First-principles data

rock-salt hafnium nitride (space group No. 225), substitutional Au impurity at the Hf site, 1 in 27 by DFT (r2SCAN) => cell length a 4.538 Å, average distance from the dopant site to its 6 nearest neighbors 2.447 Å, ΔV$_{atom}$/V$_{atom}$ 0.876 %
V$_{3}$AgS$_{6}$ (space group No. 148) by PET-OMat-S (machine-learned potential) => lowest zone-centre optic mode frequency (negative when imaginary) 45.30 cm-1
Ag$_{4}$Al$_{5}$ (0 0 1) (space group No. 2), 13.5 Å film by DFT (PBEsol) => work function Φ 4.47 eV
Ti2NbRu3 (space group P4/mmm) by BEEF-vdW => density of states N(E) averaged over approximately E$_{F}$ ± 0.2 eV 0.614 states/eV per atom
LiYS$_{2}$ (space group No. 141), neutral Y vacancy, 32-atom cell by DFT (r2SCAN) => average outward displacement of the defect's nearest neighbors -0.002 Å, maximum host-atom displacement 0.286 Å
RbHgSbSe$_{3}$ (space group No. 14) by hybrid DFT (HSE06) => cell length a 8.004 Å, lattice parameter b 11.47 Å, unit-cell edge length c 9.048 Å, ρ 5.369 g/cm³, average nearest-neighbour interatomic distance 2.760 Å, angle between the a and c axes of the conventional cell 106.2 deg [experiment: a = 7.758, b = 11.234, c = 8.849 Å (X-ray diffraction, on the paper's own axes)]
SrMoF$_{6}$ (space group No. 225), substitutional O impurity at the F site, 1 in 24 by hybrid DFT (HSE06) => density of states N(E) averaged over approximately E$_{F}$ ± 0.4 eV 0.000 states/eV per atom, net μ$_{spin}$ per cell 7 Bohr magnetons, largest atomic spin magnetic moment 1.272 Bohr magnetons
MgLaRhGe2 (space group I-4m2), (100) surface, 10.4 Å film by DFT (r2SCAN) => surface formation energy 1.38 J/m2
Ti$_{2}$Ir$_{3}$Pt$_{3}$ (space group No. 47), neutral Ti vacancy, 32-atom cell by DFT (PBEsol) => density of states N(E) averaged over approximately E$_{F}$ ± 0.4 eV 0.566 states/eV per atom
Hf$_{8}$PtAu$_{15}$Al$_{8}$ (space group No. 216) by vdW-DF-cx (remark: doubtful) => density of states N(E) averaged over approximately E$_{F}$ ± 0.4 eV 0.281 states/eV per atom
VCrFe$_{2}$ (1 1 0) (space group No. 216), 8.0 Å film by AM05 (remark: doubtful) => work function Φ 4.58 eV
Sn$_{3}$S$_{4}$Se$_{2}$ (space group No. 12), two-dimensional (2D) nanosheet, 2 layers by r2SCAN+D3(BJ) => EA 5.19 eV
Fe$_{3}$Co$_{5}$ (space group No. 99), substitutional Cr impurity at the Fe site (site 1 of 3), 1 in 12 by MACE-MPA-0 (machine-learned potential) => substitution energy E$_{sub}$ 0.78 eV
ZnGa$_{2}$Se$_{4}$ (zinc gallium selenide) (space group No. 227) by B3PW91 => computed band gap E$_{g}$ 1.55 eV [experiment: ZnGa2Se4 (phase not stated): band gap 2.2 eV (298 K, approximate)]
Al$_{4}$N$_{3}$P (space group No. 6) by SevenNet-l3i5 (machine-learned potential) => Debye temperature Θ$_{D}$ from the average sound velocity 682.6 K
HfZr$_{3}$C$_{2}$N$_{2}$ (space group No. 25), substitutional Ti impurity at the Zr site (site 3 of 3), 1 in 12 by DFT (r2SCAN) => cell length a 3.267 Å, lattice parameter b 4.595 Å, unit-cell edge length c 6.548 Å, average distance from the dopant site to its 6 nearest neighbors 2.281 Å, ΔV$_{atom}$/V$_{atom}$ -1.219 %
Ge3Si2 (space group I41/amd) by DFT (r2SCAN) => computed band gap E$_{g}$ 0.60 eV [experiment: Si0.4Ge0.6 (alloy, amorphous): optical gap 1.41 eV (film, hydrogenated alloy)]
BaPt$_{4}$In$_{6}$ (space group No. 121) by hybrid DFT (HSE06) (remark: doubtful: it includes the strain energy of another functional's geometry) => ΔH$_{f}$ -0.72 eV per atom
Y$_{6}$AgAuZn$_{4}$ (space group No. 139) by PET-MAD-S 1.6 (machine-learned potential) => S-wave velocity of the polycrystalline material 2.210 km s⁻¹, Debye temperature Θ$_{D}$ from the average sound velocity 258.6 K
Pb$_{5}$Cd$_{2}$Se$_{2}$Te$_{5}$ (space group No. 8), substitutional Sb impurity at the Te site (site 2 of 5), 1 in 15 by MACE-MPA-0 (machine-learned potential) => substitution energy E$_{sub}$ 1.07 eV
Ga$_{3}$AlAs$_{3}$Sb (11-20) (space group No. 160), 8.2 Å film by DFT (r2SCAN) => surface formation energy 0.64 J/m2
Fe$_{8}$Al$_{3}$ (10-11) (space group No. 166), 3.4 Å film by DFT (r2SCAN) => work function Φ 4.00 eV
Nb$_{4}$NiP (1 0 1) (space group No. 124), 5.8 Å film by hybrid DFT (HSE06) (remark: doubtful: it includes the strain energy of another functional's geometry) => surface formation energy 2.47 J/m2
ZrPdIn$_{2}$ (1 1 0) (space group No. 123), 4.5 Å film by hybrid DFT (HSE06) => work function Φ 4.17 eV